Computed values

| formula | symmetry | case | functional | remark | result | expt. |
|---|---|---|---|---|---|---|
| CaAg2GeO4 | I-42m | +0.8% uniaxial strain along [100] | MACE-MPA-0 (machine-learned potential) | - | V/N 16.1 Å³ per atom | - |
| HfO8Ti2W | Imm2, orthorhombic | uniaxial strain ∥ [010]: -2.4%, transverse dimensions constant | GGA-PBEsol | - | net spin moment 0.14 μB per atom | - |
| GaSbSrZr | Amm2, orthorhombic | uniaxial strain ε = -1% along [100] | SevenNet-0 (machine-learned potential) | doubtful: it relaxed to a cell whose proportions differ from the given one's by over 8% | E_strain 0.366 meV/atom; σ_uniaxial (tensile > 0) -0.423 GPa | - |
| C2Cd3Ge3In2 | P-6m2, hexagonal | under an applied pressure of 3 GPa | r²SCAN | - | V/N 20.0 Å³ per atom | - |
| 3R-S2W | R3m, rhombohedral | uniaxial strain ε = +2% along [0001] | PBE+D3(BJ) | - | harmonic average of the effective mass of holes over crystal directions 0.683 m_0; E_strain 0.970 meV/atom; σ_uniaxial (tensile > 0) 0.995 GPa | S2W (single-layer 2H, P63/mmc): hole mass 0.45 m_e (monolayer, doped, 85 K, ARPES) |
| Pb2FeNbO6 | P4/mmm | -1.2% biaxial strain in the (001) plane | GGA-PBE | not the ground state | V/N 12.9 Å³ per atom | - |
| Al6TaW | P4/mmm, tetragonal | - | LDA | - | V/N 15.0 Å³ per atom | - |
| AsNaPb | P4/nmm, tetragonal | - | SevenNet-0 (machine-learned potential) | doubtful: it relaxed to a cell whose proportions differ from the given one's by over 8% | formation enthalpy -0.21 eV per atom | - |
| In5Au2Sb7 | R3m | - | MACE-MPA-0 (machine-learned potential) | - | B_0 42 GPa | - |
| Bi2FeAlO6 | C2/m | - | MACE-MPA-0 (machine-learned potential) | - | Hill-averaged shear modulus G_H 68.91 GPa; E_Hill 171.0 GPa; ν_H 0.241; speed of sound (longitudinal, polycrystalline) 4.974 km s⁻¹; transverse sound velocity v_t of the polycrystalline aggregate 2.907 km s⁻¹; Debye temperature from elastic wave velocities 417.4 K | - |
| NiO6Pr2Ti | Fm-3m, cubic | under an applied pressure of 4 GPa | GGA-PBEsol | - | calculated E_g 0.00 eV | - |
| HfO2 | P42/nmc | -3% biaxial strain in the (001) plane, other dimensions held | PET-OMAD-S (machine-learned potential) | - | E_strain 39.89 meV/atom; ⟨σ_∥⟩ (tension positive) -21.23 GPa | - |
| AsBrMnNi | P3m1, trigonal | under an applied pressure of 16 GPa | revPBE | - | net spin moment 0.67 μB per atom | - |
| Pd5B | I4/mmm | - | r²SCAN+rVV10 | - | V/N 13.9 Å³ per atom | - |
| C2Ge2PbSi3 | P3m1, trigonal | - | rev-vdW-DF2 | - | V/N 16.6 Å³ per atom | - |
| HfSi | P6_3/mmc, hexagonal | - | GGA-PBEsol | - | cell length a 3.683 Å; c-axis length 6.629 Å; theoretical density 8.810 g/cm3; mean nearest-neighbour (NN) spacing 2.696 Å; shortest bond length from Si to its first coordination sphere 2.696 Å; longest Si bond length in the first coordination shell 2.696 Å | HfSi (FeB type, Pnma): density 10.27 g/cm³ |
| CrMnTe2 | Pmma, orthorhombic | initial space group: Pmma | GGA-PBE | - | V/N 22.8 Å³ per atom | - |
| Ag2NaPS4 | P-42c, tetragonal | - | HSE06@PBE | - | calculated E_g 2.58 eV | - |
| GeN4Si2 | Pm, monoclinic | - | PBE+D3 | - | conduction-band effective mass 0.56 m_0 | - |
| AlGa2Sb3 | I-4m2, tetragonal | - | rSCAN | - | conduction-band effective mass 0.05 m_0 | - |
| C2GeIn4 | R3m, rhombohedral | under an applied pressure of 8 GPa | r²SCAN+rVV10 | - | near-Fermi-level density of states (DOS, window half-width ≈ 0.2 eV) 0.297 states/eV per atom | - |
| MoSi2-type Ti2Zn | - | - | GGA-PBE | - | directionally averaged resistivity–mean free path product 10.11 10⁻¹⁶ Ω m²; (ρλ)_ab 9.730 10⁻¹⁶ Ω m²; c-axis resistivity–mean free path product 10.97 10⁻¹⁶ Ω m²; ν_H 0.313; speed of sound (longitudinal, polycrystalline) 5.675 km s⁻¹; transverse sound velocity v_t of the polycrystalline aggregate 2.963 km s⁻¹ | - |
| EuPb3 | P4/mmm, tetragonal | - | r²SCAN | - | near-Fermi-level density of states (DOS, window half-width ≈ 0.4 eV) 0.773 states/eV per atom; largest atomic spin magnetic moment 6.533 μB | - |
| ordered Sc0.5In0.5N | P4/mmm, tetragonal | - | HSE | - | calculated E_g 1.80 eV | - |